DFT-PBEsol gives pyrite-type magnesium ditelluride (ε_biax = +1.5% in the (111) plane) an average volume per atom of 29.1 Å³ per atom. Measurements on unstrained MgTe2 (Pa-3) find a volume of 28.89 Å³/atom (diffraction). DFT-PBEsol predicts that RuMo₂Al [No. 225] has an average volume per atom of 14.7 Å³ per atom. DFT-PBEsol predicts that Mg₂ZnO₃ [No. 12] (ε_biax = -3% in the (010) plane) has a calculated minimum direct energy gap of 3.656 eV. DFT-PBE predicts that TiMoCo₄ [No. 187] has a net spin moment of 0.43 μB per atom. DFT-PBEsol predicts that MoFe₂Al [No. 225] (remark: not the ground state) has a density of states within about 0.2 eV of the Fermi energy of 0.926 states/eV per atom, a mean carrier speed at the Fermi energy of 1.853 10⁵ m/s, a DOS spin polarization near EF of 80.73 % and a largest atomic spin magnetic moment of 0.444 Bohr magnetons. PET-OMat-S (machine-learned potential) predicts that TaNbWSi₆ [No. 3] has a lowest zone-centre optic mode frequency (negative when imaginary) of 131.1 1/cm. PET-OMat-S (machine-learned potential) predicts that NbTiN₂ [No. 156] has a formation energy per atom of -1.08 eV atom⁻¹. PW91 predicts that lithium fluoride [No. 225] has a calculated minimum direct energy gap of 8.900 eV. When it is measured, the band gap is 13.6 eV (direct, at zone centre). PW91 gives InGa₂Al₃N₆ [No. 8] (external pressure of 16 GPa) a me* of 0.25 m_e. DFT (r2SCAN) predicts that KLaNb₂O₆ [No. 123] has a formation energy per atom of -2.99 eV atom⁻¹. PBE+D3(BJ) predicts that ordered W₀.₇₅Mo₀.₂₅S₂ [No. 44] (-1% uniaxial strain parallel to [100]) has a longest S–X distance (X = first-shell neighbor) of 2.410 Å and an avg. transverse strain εT of 0.169 %. DFT-PBE predicts that TiMo2WTe8 [Pmm2] has a density of states within about 0.4 eV of the Fermi energy of 0.403 states/eV per atom.